Computed values

Task: estimate the DFT-PBEsol result for Li2MgPb (F-43m).
Answer: electron-phonon resistivity at 300 K 47.3 μΩ·cm

Q: What does r2SCAN+rVV10 give for BiO2 (C2/c)?
A: The average volume per atom is 14.0 Å³/atom.
When it is measured, the volume is 13.98 Å³/atom (diffraction).

Task: estimate the DFT-PBEsol result for LaRhGa<sub>3</sub> (No. 63).
Answer: electron-phonon resistivity at 300 K 36.5 μΩ·cm

Q: What does DFT-r2SCAN give for Zr<sub>5</sub>ZnSb<sub>3</sub> (No. 193)?
A: The heat of formation is -0.81 eV per atom.

Task: estimate the r2SCAN+rVV10 result for CaCd<sub>2</sub>P<sub>2</sub> (No. 164).
Answer: frequency of the softest optical mode at the Brillouin-zone center 78 cm⁻¹ and frequency of the highest optical mode at the Γ point (LO–TO splitting included) 315 cm⁻¹

Q: What does DFT-r2SCAN give for zirconium titanate (ZrTiO<sub>4</sub>) (No. 30)?
A: The optical dielectric constant is 5.44, the frequency of the softest optical mode at the Brillouin-zone center is 115 cm⁻¹ and the frequency of the highest optical mode at the Γ point (LO–TO splitting included) is 824 cm⁻¹.

Q: What does DFT-r2SCAN give for Ta<sub>3</sub>CAs(010) surface (No. 63)?
A: The surface energy per unit area is 1.63 J/m².

Q: What does DFT-r2SCAN give for barium manganese arsenide (BaMn<sub>2</sub>As<sub>2</sub>) (No. 139)?
A: The theoretical band gap is 0.59 eV.
In the lab, BaMn2As2 (I4/mmm) shows a band gap of 0.86 eV (single crystal, infrared transmission).

Q: What does r2SCAN, for the best-conducting or the mean polarisation give for Ca<sub>2</sub>ThS<sub>3</sub> (No. 164) (remark: above a zero of ε1 at 1.88 eV that is too damped to count)?
A: The lowest plasmon energy (best-conducting or mean polarization) is 11.91 eV.

Q: What does r2SCAN+rVV10 give for Zr<sub>2</sub>SI<sub>2</sub> (No. 166)?
A: The magnetic moment is 0.00 μ_B/atom.

Q: What does r2SCAN+rVV10 give for RbLiPb<sub>2</sub>Te<sub>3</sub> (No. 160) (gap: own, wavelength: 589, thickness: 500)?
A: The birefringence at 589 nm is 0.877.

Task: estimate the DFT-PBEsol result for K<sub>2</sub>Pd<sub>3</sub>O<sub>4</sub> (No. 166).
Answer: ε<sub>s</sub> 17.2